Computed values

Calculations on TaRhCu (001) (space group Pnma, No. 62) with DFT-r2SCAN yield a work function of 4.69 eV. Calculations on a (210)-oriented surface of NiTe₂ (nickel ditelluride) (space group Pnnm, No. 58) (no spin) with r²SCAN+rVV10 yield a work function of 4.84 eV. In the lab, NiTe2 (P-3m1) shows a work function of 4.5 eV (single crystal, (0001) face, 300 K, low-energy cutoff in two-photon photoemission). With DFT-r2SCAN, we obtain for the (110) surface of Ta2IrSi (space group P42/n) a work function of 4.20 eV. Calculations on HfTi₁₀MnB₂₄ (223) (space group Cmmm, No. 65) with DFT-r2SCAN yield a work function of 4.44 eV.